First-principles data

Task: estimate the DFT (PBE) result for B6P (boron subphosphide) in R-3m (remark: without LO-TO splitting).
Answer: maximum zone-center phonon frequency (no LO-TO splitting) 1040 cm^-1

Task: estimate the r2SCAN+rVV10 result for ReSTe in R3m (remark: without LO-TO splitting).
Answer: maximum zone-center phonon frequency (no LO-TO splitting) 381 cm^-1

Task: estimate the PET-OMAD-S (machine-learned potential) result for Ga2Al4NAs5 in P3m1 (remark: without LO-TO splitting).
Answer: maximum zone-center phonon frequency (no LO-TO splitting) 697 cm^-1

Q: What does DFT (PBE) give for LaScAl2O6 in R32 (remark: without LO-TO splitting)?
A: The maximum zone-center phonon frequency (no LO-TO splitting) is 734 cm^-1.

Task: estimate the PET-OMat-S (machine-learned potential) result for rock salt lanthanum monotelluride (remark: without LO-TO splitting).
Answer: maximum zone-center phonon frequency (no LO-TO splitting) 146 cm^-1

Q: What does MEAM (force field) give for β-nickel monoaluminide ((001) biaxial strain, ε = -1%) (remark: without LO-TO splitting)?
A: The maximum zone-center phonon frequency (no LO-TO splitting) is 313 cm^-1.

Q: What does r2SCAN meta-GGA give for rock salt sodium iodide (remark: without LO-TO splitting)?
A: The maximum zone-center phonon frequency (no LO-TO splitting) is 105 cm^-1.
When NaI (Fm-3m) is measured, the highest zone-centre phonon is 115 cm⁻¹ (film, far-infrared transmission).

Q: What does DFT (PBEsol) give for ordered Mg0.5Zn0.5Se0.5Te0.5 in Pmm2 ((001) biaxial strain, ε∥ = +1.5%, ε⊥ = 0) (remark: without LO-TO splitting)?
A: The maximum zone-center phonon frequency (no LO-TO splitting) is 272 cm^-1.

Q: What does DFT (PBE) give for Rh2O3 in R-3c (+1.6% biaxial strain in the (0001) plane, other dimensions held) (remark: without LO-TO splitting)?
A: The maximum zone-center phonon frequency (no LO-TO splitting) is 556 cm^-1.

Q: What does r2SCAN meta-GGA give for SbBP2 in P3m1 (remark: without LO-TO splitting)?
A: The maximum zone-center phonon frequency (no LO-TO splitting) is 641 cm^-1.

Q: What does DFT (PBE) give for YLuF6 in P2/m (remark: doubtful; without LO-TO splitting)?
A: The maximum zone-center phonon frequency (no LO-TO splitting) is 444 cm^-1.

Task: estimate the PET-OMat-S (machine-learned potential) result for AgAl7 in P-6m2 (remark: without LO-TO splitting).
Answer: maximum zone-center phonon frequency (no LO-TO splitting) 304 cm^-1

Task: estimate the PET-MAD-S 1.6 (machine-learned potential) result for TaN (tantalum nitride) in P6_3mc (remark: without LO-TO splitting).
Answer: maximum zone-center phonon frequency (no LO-TO splitting) 704 cm^-1

Task: estimate the PET-OMAD-S (machine-learned potential) result for MgZr2N3Br in P4/mmm (remark: without LO-TO splitting).
Answer: maximum zone-center phonon frequency (no LO-TO splitting) 651 cm^-1

Q: What does DFT (PBEsol) give for K2TaNbO6 in Amm2 (+1.5% biaxial strain in the (001) plane, other dimensions held) (remark: without LO-TO splitting)?
A: The maximum zone-center phonon frequency (no LO-TO splitting) is 837 cm^-1.

Q: What does SevenNet-l3i5 (machine-learned potential) give for CuAu-ordered Ga0.5Al0.5As in P-4m2 (remark: without LO-TO splitting)?
A: The maximum zone-center phonon frequency (no LO-TO splitting) is 333 cm^-1.

Q: What does PET-OMat-S (machine-learned potential) give for 3C-silicon carbide ((111) biaxial strain, ε∥ = +1%, ε⊥ = 0) (remark: without LO-TO splitting)?
A: The maximum zone-center phonon frequency (no LO-TO splitting) is 769 cm^-1.
Experiment gives unstrained SiC (3C (zinc blende), F-43m) a highest zone-centre phonon of 797.5 cm⁻¹ (292 K, FTIR reflectance).

Q: What does DFT (PBE) give for rutile zinc fluoride in P4_2/mnm ((001) biaxial strain, ε = +0.8%) (remark: without LO-TO splitting)?
A: The maximum zone-center phonon frequency (no LO-TO splitting) is 475 cm^-1.
Experiment gives unstrained ZnF2 (P42/mnm) a highest zone-centre phonon of 522 cm⁻¹ (polarized Raman scattering at room temperature).

Q: What does PET-OMat-S (machine-learned potential) give for GeSb2S2Te2 in Cm (remark: without LO-TO splitting)?
A: The maximum zone-center phonon frequency (no LO-TO splitting) is 310 cm^-1.

Task: estimate the DFT-LDA result for YSn3 in Pm-3m (remark: without LO-TO splitting).
Answer: maximum zone-center phonon frequency (no LO-TO splitting) 156 cm^-1

Task: estimate the vdW-DF-C09 result for InBNSb in P3m1 ((0001) biaxial strain, ε = +2.4%) (remark: without LO-TO splitting).
Answer: maximum zone-center phonon frequency (no LO-TO splitting) 830 cm^-1

Task: estimate the r2SCAN+rVV10 result for BN (boron nitride) in Fmm2 (-3% uniaxial deformation along [010], cell otherwise fixed) (remark: without LO-TO splitting).
Answer: maximum zone-center phonon frequency (no LO-TO splitting) 1364 cm^-1
When unstrained BN (hexagonal, AA' stacking, P63/mmc) is measured, the highest zone-centre phonon is 1367 cm⁻¹ (infrared spectroscopy).

Task: estimate the PET-OMat-S (machine-learned potential) result for CoAg2Al in R-3m (remark: without LO-TO splitting).
Answer: maximum zone-center phonon frequency (no LO-TO splitting) 252 cm^-1

Q: What does SevenNet-0 (machine-learned potential) give for LiInTi2O6 in R3 (remark: without LO-TO splitting)?
A: The maximum zone-center phonon frequency (no LO-TO splitting) is 680 cm^-1.